When Cs2TlBiO4 [I-4] is calculated with r2SCAN, the calculated least direct gap is 1.52 eV and the calculated band gap with spin-orbit coupling is 0.87 eV.
When RbAgZrTe3 [P21/m] is calculated with HSE06, the calculated least direct gap is 0.72 eV, the calculated band gap with spin-orbit coupling is 0.48 eV and the calculated least direct gap with spin-orbit coupling is 0.57 eV.
When Bi3OBr7 [P3m1] is calculated with HSE06, the calculated least direct gap is 3.05 eV, the calculated band gap with spin-orbit coupling is 2.12 eV and the calculated least direct gap with spin-orbit coupling is 2.39 eV.
When ordered Sr2Ge0.5Si0.5 [R-3m] is calculated with HSE06, the calculated least direct gap is 0.76 eV and the calculated band gap with spin-orbit coupling is 0.76 eV.
We ran HSE06 on Y2ZrS5 [Cmcm] and found that its calculated least direct gap is 2.63 eV and its calculated band gap with spin-orbit coupling is 2.56 eV.
When gamma-erbium disilicate is calculated with HSE06 (remark: 4f levels left out), the calculated least direct gap is 6.78 eV.
When Rb2MgZr2Te6 [C2/m] is calculated with r2SCAN+rVV10, the calculated least direct gap is 1.00 eV and the calculated band gap with spin-orbit coupling is 0.40 eV.
We ran HSE06 on La2Co2O7 [I-4] and found that its calculated least direct gap is 0.75 eV.
When K(O2)4 [P1] is calculated with HSE06, the calculated least direct gap is 0.84 eV.
We ran HSE06 on Rb5Pu2F12 [C2/m] and found that its calculated least direct gap is 0.27 eV.
When tantalum dioxide [I41/a] is calculated with GW (G₀W₀@r2SCAN), the calculated least direct gap is 1.15 eV, the quasiparticle weight at valence top is 0.70, the quasiparticle weight at conduction bottom is 0.73, the calculated band gap with spin-orbit coupling is 0.87 eV and the calculated least direct gap with spin-orbit coupling is 1.10 eV. In the lab, TaO2 (P42/mnm) shows a band gap of 0.3 eV (film, spectroscopic ellipsometry).
When La3Mn2N5 [Immm] is calculated with HSE06, the calculated least direct gap is 0.56 eV.
We ran HSE06 on ScAm(BO3)2 [R-3] and found that its calculated least direct gap is 3.23 eV.
When Tl4US4 [C2/m] is calculated with HSE06, the calculated least direct gap is 2.19 eV.
When Ce2O(PO4)2 [Cmce] is calculated with HSE06, the calculated least direct gap is 3.53 eV and the calculated band gap with spin-orbit coupling is 3.44 eV.
We ran GW (G₀W₀@r2SCAN) on Ca3ZnMnO6 [R-3c] and found that its calculated least direct gap is 4.74 eV, its calculated band gap with spin-orbit coupling is 4.62 eV, its quasiparticle weight at valence top is 0.73 and its quasiparticle weight at conduction bottom is 0.72.
We ran HSE06 on Na2PuO4 [Pbam] and found that its calculated least direct gap is 2.54 eV.
We ran HSE06 on BaV2F8 [C2/m] and found that its calculated least direct gap is 3.59 eV.
When CaSn4Se5 [Immm] is calculated with HSE06, the calculated least direct gap is 0.40 eV, the calculated band gap with spin-orbit coupling is 0.24 eV and the calculated least direct gap with spin-orbit coupling is 0.30 eV.
We ran HSE06 on Rb2(AsF6)Br [C2/m] and found that its calculated least direct gap is 4.46 eV and its calculated band gap with spin-orbit coupling is 4.29 eV.
We ran HSE06 on SrAsH [R3m] and found that its calculated least direct gap is 2.43 eV, its calculated band gap with spin-orbit coupling is 1.22 eV and its calculated least direct gap with spin-orbit coupling is 2.35 eV.
We ran HSE06 on ordered Cs0.5Li0.5AcS2 [Cmcm] and found that its calculated least direct gap is 3.10 eV, its calculated band gap with spin-orbit coupling is 3.06 eV and its calculated least direct gap with spin-orbit coupling is 3.10 eV.
We ran HSE06 on RhSbAs [P21/c] and found that its calculated least direct gap is 0.75 eV, its calculated band gap with spin-orbit coupling is 0.60 eV and its calculated least direct gap with spin-orbit coupling is 0.69 eV. Experiment gives it a band gap of 0.4 eV (ceramic, 300 to 500 K, thermal gap, approximate, resistivity vs temperature) and a band gap of 0.4 eV (ceramic, 300 to 500 K, approximate thermal gap, sintered sample, resistivity vs temperature).
We ran HSE06 on Ag8TiS6 [Pmn21] and found that its calculated least direct gap is 1.70 eV and its calculated band gap with spin-orbit coupling is 1.66 eV.